Calculated properties

| compound | space group | system | theory | remark | result | experiment |
|---|---|---|---|---|---|---|
| Si2CGe | I-42d | +1% biaxial strain in the (001) plane | DFT (LDA) | - | mean electron mass 0.24 m_e | - |
| ordered Si0.5Sn0.5 | P6_3mc, no. 186 | - | DFT (PBEsol) | - | volume 27 Å³/atom | - |
| ZrGeO4 | P4/nbm | - | DFT (PBE) | - | bulk modulus 215 GPa | ZrGeO4 (I41/a): bulk modulus 238 GPa (high-pressure angle-dispersive powder X-ray diffraction) |
| P2Se3 | P2_1/c, no. 14 | - | LAK | - | hole mass (harmonic mean over directions) 0.849 m_e | - |
| AsAl2BN4 | Cm, no. 8 | at 4 GPa | SCAN | - | hole mass (harmonic mean over directions) 1.018 m_e | - |
| SnPb2I6 | P3m1, no. 156 | +4.5% biaxial strain in the (0001) plane | rev-vdW-DF2 | - | mean electron mass 0.40 m_e | - |
| ordered InSe0.5S0.5 | - | two-dimensional (2D) nanosheet | BLYP | doubtful | ionization energy 6.0 eV | - |
| Mg2PCl | R3m, no. 160 | - | PBE+D3 | - | volume 25 Å³/atom | - |
| ordered In0.625Ga0.375 | C2/m, no. 12 | - | DFT (PBE) | - | calculated band gap 0.0 eV | - |
| NbBa2ScO6 | P4/mmm, no. 123 | -1.6% biaxial strain in the (001) plane | DFT (r2SCAN) | - | lattice constant a 4.050 Å; lattice constant c 8.392 Å; density 6.134 g/cm³; mean distance to the nearest neighbour 2.158 Å; shortest distance from Sc to its first shell of neighbours 2.025 Å; longest distance from Sc to its first shell of neighbours 2.244 Å | - |
| pyrite-type MgO2 | - | -0.5% biaxial strain in the (110) plane | HSE06@PBE | - | calculated smallest direct gap 6.716 eV | MgO2 (Pa-3): optical gap 4.41 eV (nanostructure, UV-Vis absorption) |
| Si2TiO6 | P-3m1, no. 164 | - | DFT (PBEsol) | - | volume 8 Å³/atom | - |